Calculated properties

We ran DFT-PBEsol on monoclinic Ag₃SnF₇ (space group #8) (pressure: 4 GPa) and found that its mean atomic volume is 13.1 Å³ per atom.
When trigonal BeCdHgTe₃ (space group #156) is calculated with DFT-PBEsol, the mean atomic volume is 30.1 Å³ per atom.
We ran DFT-PBEsol on rhombohedral Zr₂VAl₃ (space group #166) and found that its mean atomic volume is 17.3 Å³ per atom.
We ran DFT-PBEsol on tetragonal ordered Zr₀.₅Hf₀.₅Ir₃ (space group #123) and found that its mean atomic volume is 15.2 Å³ per atom.
When diamond cubic elemental tin (+1.2% isotropic strain within the (001) plane) is calculated with MACE-MPA-0 (machine-learned potential), the mean atomic volume is 36.1 Å³ per atom. As measured, unstrained Sn (Fd-3m) has a volume of 34.19 Å³/atom (diffraction).
When orthorhombic LuTaO₄ (lutetium orthotantalate) (space group #36) is calculated with DFT-r2SCAN, the mean atomic volume is 13.1 Å³ per atom. Experimentally, LuTaO4 (P2/c) has a volume of 11.92 Å³/atom (diffraction).
When InAlO3 (space group R3m) (-3.6% biaxial strain in the (11-20) plane) is calculated with DFT-r2SCAN, the mean atomic volume is 10.5 Å³ per atom.
We ran DFT-PBEsol on TaNbCo3Ni (space group R3m) and found that its mean atomic volume is 12.3 Å³ per atom.
When orthorhombic NbV₂Si₆ (space group #21) is calculated with DFT-PBEsol, the mean atomic volume is 13.2 Å³ per atom.
When monoclinic LuWO₄ (space group #13) (+1.6% isotropic strain within the (010) plane) is calculated with DFT-r2SCAN, the mean atomic volume is 11.9 Å³ per atom.
When rhombohedral CaCoF₆ (space group #166) is calculated with r²SCAN+rVV10, the mean atomic volume is 11.5 Å³ per atom.
When orthorhombic B₄AlSb₃As₂ (space group #44) (uniaxial [001] strain of +2.25%) is calculated with PET-MAD-S 1.6 (machine-learned potential), the mean atomic volume is 18.2 Å³ per atom.
We ran PET-OMAD-S (machine-learned potential) on Ti3Pt2Ga (space group P4/mmm) and found that its mean atomic volume is 15.0 Å³ per atom.
When cubic CaZn₃Se₄ (space group #215) is calculated with DFT-HSE06, the mean atomic volume is 26.0 Å³ per atom.
When tetragonal BaAu₂GaGe (space group #119) (-2.25% isotropic strain within the (110) plane) is calculated with SevenNet-0 (machine-learned potential), the mean atomic volume is 23.7 Å³ per atom.
When hexagonal YZrCu₂In₂ (space group #187) is calculated with DFT-HSE06, the mean atomic volume is 20.6 Å³ per atom.
We ran DFT-r2SCAN on rhombohedral Cd₆ZnS₇ (space group #160) and found that its mean atomic volume is 24.5 Å³ per atom.
When BaZnO2 (space group Cmcm) (+2% biaxial strain in the (010) plane) is calculated with rigid-ion Morse (force field), the mean atomic volume is 15.8 Å³ per atom. In the lab, unstrained BaZnO2 (P3121) shows a volume of 16.84 Å³/atom (diffraction).
We ran DFT-HSE06 on cubic Be₂Zn (space group #227) and found that its mean atomic volume is 10.0 Å³ per atom.
We ran rev-vdW-DF2 on SbSeCl (space group P3m1) and found that its mean atomic volume is 28.0 Å³ per atom.
When hexagonal Sc₃RuRh₂Ga₃ (space group #189) is calculated with PET-OMAD-S (machine-learned potential), the mean atomic volume is 16.0 Å³ per atom.
We ran DFT-PBEsol on orthorhombic AgAsSe (space group #62) and found that its mean atomic volume is 24.9 Å³ per atom.
We ran DFT-r2SCAN on FrRbAg2Te2 (space group P-3m1) and found that its mean atomic volume is 36.8 Å³ per atom.
When TiP2O6F2 (space group P-3m1) (+0.75% biaxial strain in the (0001) plane) is calculated with SevenNet-l3i5+D3(BJ) (machine-learned potential), the mean atomic volume is 13.1 Å³ per atom.